Simulation summary

Formula; Symmetry; Method; Remark; Formation energy [eV per atom]; experiment
chalcopyrite AgAlSe2; -; PBE; -; -0.62; -
alpha-As2Te3; C2/m; BLYP; it relaxed far from the starting structure; 0.03; formation enthalpy = -9 kcal/mol (298 K)
CsGdZnTe3; Cmcm; r2SCAN+D4; -; -1.29; -
Hf3Ge2; P4/mbm, tetragonal; r2SCAN+rVV10, corrected for spin-orbit coupling; -; -0.79; -
YNiC2; Amm2, orthorhombic; LDA; -; -0.44; -
ZnSnSb2; I-42d, tetragonal; HSE06, corrected for spin-orbit coupling; -; -0.12; -
K2CuNbS4; Fddd, orthorhombic; r2SCAN+D4; -; -1.22; -
Ca2Fe2O5; Pnma; revPBE+D3; -; -2.08; formation enthalpy = -2133.8 kJ/mol (298 K)
Li2B4O7; I41cd; HSEsol; -; -2.59; formation enthalpy = -804 kcal/mol (298 K)
paraelectric SbSI; Pnma; r2SCAN+D3; -; -0.38; SbSI (phase not stated): formation enthalpy = -25.4 kcal/mol (vapour pressure measurement)
NaCl-type LaN; -; RPBE; -; -1.14; formation enthalpy = -72 kcal/mol, or -1.56 eV/atom (NaCl type)
α-BeBr2; -; HSE06; -; -1.16; formation enthalpy = -353.5 kJ/mol, or -1.221 eV/atom (298.15 K)
orthorhombic VIr; -; HSEsol; -; -0.74; -
Re4Si7; Cm, monoclinic; rVV10; -; -0.27; -
HgSO4; Pmn21, orthorhombic; B3LYP; -; -0.98; formation enthalpy = -166.6 kcal/mol (291 K)
MgBr2; P-3m1, trigonal; revPBE; it relaxed far from the starting structure; -1.49; formation enthalpy = -524.3 kJ/mol (hexagonal, 298 K)
rhombohedral PrAlO3; -; r2SCAN0; -; -3.65; -
GaV4S8; F-43m; r2SCAN+D3; -; -1.15; -
rhombohedral Zn2GeO4; -; BLYP; -; -1.62; -
BiO(IO3); Pca21, orthorhombic; PBE+D3; -; -0.82; -
rock-salt PbTe; -; OFR2; -; -0.46; formation enthalpy = -69.45 kJ/mol (298 K)
Na2Ti6O13; C2/m, monoclinic; HSE06+D3; -; -3.03; formation enthalpy = -6320 kJ/mol (powder, 298.15 K, hydrofluoric acid solution calorimetry)
LaIn3; Pm-3m; PBE+D3; -; -0.52; formation enthalpy = -49.94 kcal/mol (AuCu3 type, 298 K, DTA)
tetragonal Mn2Sb; P4/nmm, tetragonal; PBEsol; -; 0.10; formation enthalpy = -7.8 kcal/mol (298 K)